DFT results

RuSc2Zn2 in I4/mmm, No. 139, (101) surface plane, t_film = 12.6 Å
functional: HSE06
calculated bandgap energy: 0.0 eV

AlNbNi2 in P4/mmm, No. 123
functional: HSEsol
DOS within ~0.4 eV of EF: 0.465 states/eV per atom

CaRb2Se4Sn2 in C2/m, No. 12
functional: HSE12s
calculated bandgap energy: 1.1 eV

BrLa5Sb3 in P63/mcm, No. 193
functional: BEEF-vdW
DOS within ~0.4 eV of EF: 0.876 states/eV per atom

L21 AlNbRu2
functional: LDA
DOS within ~0.4 eV of EF: 0.130 states/eV per atom

Pt2SiSr in P6222, No. 180, (11-20) surface plane, t_film = 10.3 Å
functional: HSE06
remark: doubtful: it includes the strain energy of another functional's geometry
γ_surf: 1.3 J/m²

GeHfO3 in R3m, No. 160, (11-20) surface plane, t_film = 11.5 Å
functional: PBEsol
ionization energy: 5.7 eV

scheelite-type O4SiZr, As(Si), 1-in-4 replacement
functional: HSE06
calculated largest eigenvalue gap in the neighborhood of the Fermi level: 2.595 eV
calculated energy of the lowest unoccupied state relative to the highest occupied state: 1.714 eV
cell spin magnetic moment: 1 μB
maximum site-projected spin moment: 0.190 μB
measured: undoped O4SiZr (I41/amd): band gap 7.1 eV (estimate from synchrotron-excited luminescence spectra)

double perovskite Cs2NaSbCl6 in Fm-3m, neutral Li interstitial, 30-atom cell
functional: PBEsol
remark: doubtful
calculated largest eigenvalue gap in the neighborhood of the Fermi level: 2.062 eV

SnTa2Te6 in C2/m, No. 12
functional: LDA
calculated bandgap energy: 0.0 eV

Pb4S3Se2Sn in Cm, No. 8, Cl(Se) (next to 6 Pb), 1-in-6 replacement
functional: HSE06
substitutional energy: 0.0 eV

AgCu2Mg in I-4m2, No. 119
functional: r2SCAN+D4
volume: 14 A^3/atom

BaBiFMg in P4/nmm, No. 129, Fe(Mg), 1-in-8 replacement
functional: DD-r2SCANH
calculated largest eigenvalue gap in the neighborhood of the Fermi level: 1.474 eV
calculated energy of the lowest unoccupied state relative to the highest occupied state: 1.474 eV
cell spin magnetic moment: 4 μB
maximum site-projected spin moment: 3.444 μB
measured: undoped BaBiFMg (LaOAgS-type (1111) tetragonal, P4/nmm): band gap 0.9 eV (powder, diffuse reflectance)

Ca2Ga2O5 in Ima2, No. 46, P(O) (6-fold site), 1-in-20 replacement
functional: PBEsol
cell spin magnetic moment: 1 μB
maximum site-projected spin moment: 0.335 μB

CdS in R3m, No. 160, Se(S) (site 3 of 3), 1-in-12 replacement
functional: PET-OMat-S (machine-learned potential)
substitutional energy: 0.1 eV

Au2Pd8Te in C2/m, No. 12, (100) surface plane, t_film = 6.9 Å
functional: PBEsol+DMFT
highest long-lived on-site d-electron moment in the paramagnetic (PM) phase: 0.059 μB
highest instantaneous on-site magnetic moment of the d electrons: 0.676 μB
quasiparticle mass renormalisation: 1.090